{"compound": "tetragonal LaAsTe", "space_group": "P4/nmm, No. 129", "method": "r²SCAN+rVV10", "magnetization M [μB per atom]": 0.00}
{"compound": "tetragonal Mn-Ir-Pd compound Mn₂Ir₃Pd₂", "space_group": "I4/mmm, No. 139", "method": "r²SCAN", "incompressibility [GPa]": 210}
{"compound": "orthorhombic Cs₂CuVSe₄ (cesium copper vanadium selenide)", "space_group": "Fddd, No. 70", "system": "start: r²SCAN", "method": "G0W0 from r²SCAN", "lowest direct r2SCAN+G0W0 bandgap [eV]": 2.39, "lowest direct bandgap relative to the fundamental bandgap (one-shot GW from r2SCAN) [eV]": 0.30}
{"compound": "orthorhombic Na₂ZnH₂Te", "space_group": "Pnma, No. 62", "method": "r²SCAN+rVV10", "ΔE_f [eV/atom]": -0.48}
{"compound": "tetragonal GaClF₂", "space_group": "P4/ncc, No. 130", "method": "r²SCAN", "vertical energy gap from the conduction band edge to the next band up [eV]": 1.41, "minimum energy spacing between the highest and second-highest valence bands near the band edge [eV]": 0.00, "minimum eigenvalue of the hole effective-mass tensor [m0]": 1.33, "highest hole effective mass in any crystal direction [m0]": 15.39, "magnitude of the exchange splitting of the valence band edge [eV]": 0.00, "energy separation between the highest and second-highest valence bands at the VBM k-point [eV]": 0.00}
{"compound": "trigonal CaBe₂As₂ (calcium beryllium arsenide)", "space_group": "P-3m1, No. 164", "method": "r²SCANh", "calculated smallest direct gap [eV]": 2.25, "calculated electronic band gap E_g with SOC included [eV]": 1.30, "crystallographic density D_x [g/cc]": 3.92}
{"compound": "tetragonal Ti₈Ru₁₃Ge₇ (titanium ruthenium germanide)", "space_group": "P4/nmm, No. 129", "method": "r²SCAN", "shear modulus [GPa]": 121, "modulus of elasticity [GPa]": 309}
{"compound": "monoclinic MgAlBO₄", "space_group": "P2₁/m, No. 11", "method": "PBE0", "atomic volume [A^3/atom]": 8.6, "experimental value": "MgAlBO4 (Pnma): volume 8.66 Å³/atom (diffraction)"}
{"compound": "La2SiO5", "space_group": "P21/c", "method": "r²SCAN", "crystallographic density D_x [g/cc]": 5.46, "decomposition energy ΔE_d (compound minus competing phases) [meV atom⁻¹]": -35, "atomization energy per atom [eV/atom]": 6.93}
{"compound": "cubic La₃Lu₂Al₃O₁₂ (lanthanum lutetium aluminum oxide)", "space_group": "Ia-3d, No. 230", "method": "r²SCAN", "atomic volume [A^3/atom]": 13.4}
{"compound": "tetragonal ScTaGe (scandium tantalum germanide)", "space_group": "I4/mmm, No. 139", "method": "r²SCAN", "average energy of a set of vacancies [eV]": 2.36}
{"compound": "Tl2WO4", "space_group": "C2", "method": "r²SCAN, of the electrons alone, at long wavelengths", "n_max − n_min": 0.049, "real part of the refractive index": 2.013, "experimental value": "Tl2WO4 (phase not stated): refractive index 2.08 (at 589 nm)"}
{"compound": "tetragonal Lu₂SnS₄ (lutetium tin sulfide)", "space_group": "P4₁2₁2, No. 92", "method": "r²SCAN", "crystallographic density D_x [g/cc]": 5.44, "decomposition energy ΔE_d (compound minus competing phases) [meV atom⁻¹]": 71, "atomization energy per atom [eV/atom]": 5.09}
{"compound": "hexagonal WRe₃C₂ (tungsten rhenium carbide)", "space_group": "P-6m2, No. 187", "system": "(10-13) slab", "method": "r²SCAN", "γ_surf [J m-2]": 3.90}
{"compound": "LaSb3O6(PO4)2", "space_group": "R-3m", "method": "r²SCAN+rVV10", "ΔE_f [eV/atom]": -2.22}
{"compound": "orthorhombic Nb-Co-Pt compound Nb₁₀Co₂Pt₃", "space_group": "Pmn2₁, No. 31", "method": "r²SCAN", "shear modulus [GPa]": 95, "modulus of elasticity [GPa]": 248}